First-principles data

[HSE06+D3] HgP4 (R-3m): E_f = 0.07 eV per atom
[r²SCAN+rVV10] β-gallium(III) selenide (Cc): mass per unit volume = 5.08 g/cm³, formation energy with respect to competing phases = -24 meV per atom, E_coh = 3.53 eV per atom; vs experimental value: Ga2Se3 (phase not stated): cohesive energy = 3.37 eV per atom (heats of formation)
[r2SCAN] Pd5Cu2In2 (P42/mnm): total magnetic moment per atom = 0.00 Bohr magnetons per atom
[r2SCAN] Heusler Co2FeSi: maximum local magnetic moment = 3.10 μB, magnetisation μ_0M = 1.59 T, abs((N_↑ − N_↓)/(N_↑ + N_↓)) at E_F = 71 %, min(E_non-FM) − E_FM = 185 meV per magnetic atom; vs experimental value: ordered moment = 2.6 μB (L2_1 full Heusler, for Fe, 300 K, XMCD at L2), saturation magnetisation = 1.546 T (bulk)
[Meep, on r²SCAN] Mo3N2 (R-3m): extinction ratio of the wire grid at 365 nm = 43.2 dB, WGP transmission T (λ = 365 nm) = 62 %
[r2SCAN] Mo2O5F2 (Fmm2): bulk modulus B_0 = 39 GPa
[r²SCAN+rVV10] Bi4PdTe3 (R3m): theoretical bandgap = 0.00 eV
[r2SCAN] TlPb (P63/mmc): mass per unit volume = 11.17 g/cm³, formation energy with respect to competing phases = 19 meV per atom, E_coh = 2.45 eV per atom, electronic density of states at the Fermi level N(E_F) = 0.52 per eV per atom